Computed values

compound; space group; case; expt.; functional; remark; result
CoNiSi2; -; (010) film, about 12 Å thick (on the ordered crystal's own axes), with Ir for the outermost Co; -; GGA-PBEsol; -; vacuum work function 4.66 eV
zinc monosulfide; #156; arsenic dopant on a sulfur site (As_{S}), 1/18 substitution; -; SevenNet-0 (machine-learned potential); -; substitution energy 1.96 eV
LaAgSb2; #129; -; -; GGA-PBEsol; -; DOS within ~0.4 eV of EF 0.281 states/eV per atom
CuPt-ordered In0.5Ga0.5Sb; #160; tin dopant on an indium site (Sn_{In}), 1/7 substitution; -; GGA-PBE; doubtful; substitution energy 0.25 eV
SnGe3Si2N8; #6; neutral nitrogen vacancy defect (Vac_{N}) (site 8 of 8), 28-atom supercell, referenced to the pure elements; -; r²SCAN; -; formation enthalpy 4.55 eV
cesium chlorostannate; #225; neutral hydrogen at an interstitial site (H_{i}), periodic cell with 36 atoms; undoped Cs2SnCl6 (vacancy-ordered double perovskite, Fm-3m): band gap = 3.9 eV; GGA-PBEsol; -; "computed maximum bandgap in the neighbourhood of the Fermi energy 1.835 eV; computed E_gap (HOMO-LUMO) 0.000 eV"
B4SbAs3; P-43m; -; -; HSE06; -; computed E_gap 1.69 eV
SnSb2Te4; #166; freestanding sheet, 2 ML; -; rev-vdW-DF2; -; ionization energy 4.88 eV
Ni3Sn2Sb2; C2/m; (001) surface, 5.1 Å film; -; r²SCAN; -; DOS within ~0.2 eV of EF 0.515 states/eV per atom
ordered MoS1.5Te0.5; #156; bismuth dopant on a tellurium site (Bi_{Te}), 1/4 substitution; -; r²SCAN+D3(BJ); -; computed E_gap (HOMO-LUMO) 0.000 eV
Ba4SnPbO8; #10; -; -; GGA-PBE; -; "mass per unit volume 6.662 g/cm3; mean nearest-neighbor separation 2.324 angstrom; lattice parameter a 6.531 angstrom; b-axis length 3.573 angstrom; lattice parameter c 10.71 angstrom; interaxial angle β in the conventional cell 90.25 deg"
NaLiTa2O6; R3; W substituting for Ta (site 2 of 2), 1 in 8; -; GGA-PBEsol; -; "lattice parameter a 5.356 angstrom; lattice parameter c 13.68 angstrom; average distance from the dopant site to its 6 nearest neighbors 1.939 angstrom; atomic volume change ΔΩ/Ω0 -0.043 %"
tungsten monophosphide; #187; neutral phosphorus-on-tungsten antisite (P_{W}), periodic cell with 36 atoms; -; r²SCAN; -; DOS within ~0.4 eV of EF 0.399 states/eV per atom
GeHf5N8; #6; -; -; SevenNet-l3i5 (machine-learned potential); -; bulk modulus K 120 GPa
Mo3B2(100) surface; #127; film 6.0 angstroms in thickness; -; LDA; -; vacuum work function 4.47 eV
W4Mo3(001) surface; #139; film 11.0 angstroms in thickness; -; r²SCAN+SOC; doubtful: it includes the strain energy of another functional's geometry; surface energy per unit area 4.33 J/m²
bismuth oxyselenide; #139; -; volume = 18.49 Å³/atom (diffraction); GGA-PBEsol; -; volume 18.2 Å3/atom
hexagonal close-packed elemental sodium(0001) surface; -; film 6.2 angstroms in thickness; Na (Im-3m): work function = 2.75 eV (very pure sample); GGA-PBEsol; -; vacuum work function 3.03 eV
Fe4Ni(010) surface; #69; film 4.0 angstroms in thickness; -; GGA-PBE; -; surface energy per unit area 2.25 J/m²
Ga2Al2N3P; Pm; O substituting for N (site 3 of 3), 1 in 12; -; LDA; doubtful; computed maximum bandgap in the neighbourhood of the Fermi energy 0.226 eV
CoZn4O5; #71; -; -; MACE-MPA-0 (machine-learned potential); -; volume 10.2 Å3/atom
VNbO4; I-4m2; (100) surface, 5.8 Å film; -; GGA-PBEsol; -; magnetic moment 0.25 μ_B/atom
CdGeP2; R3m; -; -; GGA-PBEsol; doubtful; mean Fermi velocity ⟨vF⟩ 3.645 10⁵ m/s
hexagonal Mn3Ga; P63/mmc; (0001) surface, 4.2 Å film; -; MACE-MPA-0 (machine-learned potential); -; surface energy per unit area 1.64 J/m²